DFT results

| Formula | Space group | Theory | Result | experiment |
|---|---|---|---|---|
| WCl$_4$ | C2/m | r²SCAN-L | spin magnetic moment μ$_S$ on the tungsten atom 0.00 Bohr magnetons | - |
| rutile MnF$_2$ | - | revPBE | high-frequency relative permittivity 2.71 | electronic permittivity 2.25 (rutile, single crystal, along c, infrared reflectivity) |
| C15 V$_2$Zr | - | rVV10 | ΔE$_f$ 0.05 eV/atom | - |
| zinc-blende InP | F-43m | PBEsol | static dielectric constant κ 14.4 | static permittivity 12.4 (300 K) |